According to DFT-PBEsol, cubic cesium cadmium chloride has a volume per atom of 28.3 Å^3/atom. As measured, it has a volume of 28.12 Å³/atom (diffraction). At the PBEsol+D3(BJ) level, NaCl-type barium oxide shows a volume per atom of 20.2 Å^3/atom. According to DFT (r2SCAN), Ti3VC2 (R-3m, rhombohedral) (keeping the Ti3TaC2 lattice) has a D(E) averaged from about 0.4 eV below to about 0.4 eV above EF of 0.710 states/eV per atom. According to DFT (r2SCAN), InAl5PAs5 (Pmm2, orthorhombic) (at 2 GPa) has a lowest optical phonon frequency at Γ (imaginary shown as negative) of 54.75 cm⁻¹, an average lattice thermal conductivity at 300 K of 32.96 W/m-K and an isotropic average of the lattice thermal conductivity tensor at 300 K in the absence of isotopic disorder of 33.00 W/m-K. At the SevenNet-0 (machine-learned potential) level, MgHf4InC2 (P-6m2, hexagonal) shows a bulk modulus K of 105 GPa. According to hybrid DFT (HSE06), ordered Ba0.5Sr0.5FeC3 (Fm-3m, cubic) (remark: doubtful) has a C11 of 54.15 GPa, a C12 of 177.2 GPa and a C44 of 29.58 GPa. At the DFT-PBEsol level, Ti3VIn2 (P4/mmm) (at 10 GPa) shows a volume per atom of 16.0 Å^3/atom. At the DFT-PBEsol level, ordered Na2S0.5Se0.5 (R-3m, rhombohedral) (remark: without LO-TO splitting) shows a highest Γ-point phonon frequency of 210 cm⁻¹. At the DFT-PBEsol level, sodium disulfide (NaS) (P-1, triclinic) (remark: without LO-TO splitting) shows a highest Γ-point phonon frequency of 445 cm⁻¹. In the lab, NaS (P63/mmc) shows a highest zone-centre phonon of 450 cm⁻¹ (powder, Raman). At the r²SCAN+D3(BJ) level, Sc8Si5C (I-4, tetragonal) shows a volume per atom of 18.3 Å^3/atom. According to DFT (r2SCAN), L12 Ni3Ge (under uniaxial strain of +1.6% in the [111] direction) (remark: without LO-TO splitting) has a highest Γ-point phonon frequency of 298 cm⁻¹. According to DFT (r2SCAN), chromium monocarbide (CrC) (Fm-3m, cubic) (remark: doubtful) has a maximum zone-centre vibrational frequency of the computational cell of 586.4 cm⁻¹. According to hybrid DFT (HSE06), Ca3Ta2O8 (C2/m, monoclinic) (keeping the Ca3V2O8 lattice) has a computed direct band gap of 5.920 eV. According to hybrid DFT (HSE06), HfCu3 (Pm-3m, cubic) (keeping the VCu3 lattice) has a lowest optical phonon frequency at Γ (imaginary shown as negative) of 86.03 cm⁻¹. At the DD-r²SCANH+SOC level, BaLuO6I (P312, trigonal) (under biaxial strain of +1% in the (0001) plane) shows a computed energy band gap of 5.88 eV. At the evGW0@r²SCAN level, Zr2SnS2Se4 (P3m1) shows a computed direct band gap of 1.948 eV. According to DFT (r2SCAN), Ta8Al (I4/mmm, tetragonal) (under biaxial strain of +1% in the (001) plane) has a D(E) averaged from about 0.2 eV below to about 0.2 eV above EF of 0.995 states/eV per atom, a strain energy per atom of 2.373 meV/atom and an avg. in-plane stress (+ = tension) of 1.878 GPa. At the Stillinger-Weber (force field) level, Hg2ZnSe3 (P3m1, trigonal) (at 2 GPa) shows a lowest optical phonon frequency at Γ (imaginary shown as negative) of 39.39 cm⁻¹. According to hybrid DFT (HSE06), Al3As2Sb (I-4m2, tetragonal) has a volume per atom of 24.9 Å^3/atom. At the MACE-MPA-0 (machine-learned potential) level, V2NbFe (P4/mmm) shows a ΔEf of -0.02 eV per atom. According to DFT-PBEsol, HfZr3Zn2In2 (I4mm) has a volume per atom of 19.4 Å^3/atom. According to vdW-DF2, MnCo2Al (Fm-3m) has a volume per atom of 12.1 Å^3/atom. According to DFT-PBEsol, YScAl2N4 (P2/m, monoclinic) (under biaxial strain of +1.2% in the (001) plane) has a volume per atom of 10.7 Å^3/atom. According to DFT-PBEsol, Mg2CdZn3Te6 (P3m1, trigonal) has a ΔEf of -0.52 eV per atom. According to DFT (r2SCAN), V4Ni (C2/m) (-3% biaxial strain in the (001) plane) has a D(E) averaged from about 0.2 eV below to about 0.2 eV above EF of 1.237 states/eV per atom, a strain energy per atom of 17.35 meV/atom and an avg. in-plane stress (+ = tension) of -5.465 GPa. At the DFT (r2SCAN) level, ScAl3Ga2N6 (P3m1) shows a lowest optical phonon frequency at Γ (imaginary shown as negative) of 75.93 cm⁻¹. At the DFT (r2SCAN) level, InAl3N2As2 (Cm) shows a mean N-site bond distance (CN = 4) of 2.110 Å. At the CHGNet 0.3.0 (machine-learned potential) level, BaMnWO6 (P312, trigonal) (remark: without LO-TO splitting) shows a highest Γ-point phonon frequency of 678 cm⁻¹. At the PET-OMat-S (machine-learned potential) level, InAl4P5 (Imm2) shows a bulk modulus K of 77 GPa. According to hybrid DFT (HSE06), CoAl3 (P63/mmc, hexagonal) has a ΔEf of -0.31 eV per atom. In the lab, CoAl3 (phase not stated) shows a formation enthalpy of -36.4 kcal/mol (298 K). According to WC, half-Heusler TaIrSn has a mh* (harmonic average over directions) of 0.698 m_e. According to TASK, NaIrS2 (P-3m1, trigonal) has a computed energy band gap of 1.86 eV.